- rhombohedral Ca3Ni2O6 in R-3c: PBE+U largest spin moment on one atom 1.760 μB
- LaBMnO5 in P31: PBE+U largest spin moment on one atom 3.010 μB
- rutile F2Fe, +1% uniaxial strain along [100]: DFT-PBE largest spin moment on one atom 3.603 μB, energy relative to the unstrained cell 0.120 meV/atom, uniaxial stress, positive in tension 0.453 GPa [measured: unstrained F2Fe (rutile, P42/mnm): ordered moment 3.93 μB (single crystal, for Fe, high-energy nonresonant magnetic x-ray diffraction)]
- rutile-type F2Ni: PBEsol+U largest spin moment on one atom 1.829 μB [measured: ordered moment 2 μB (rutile, for Ni)]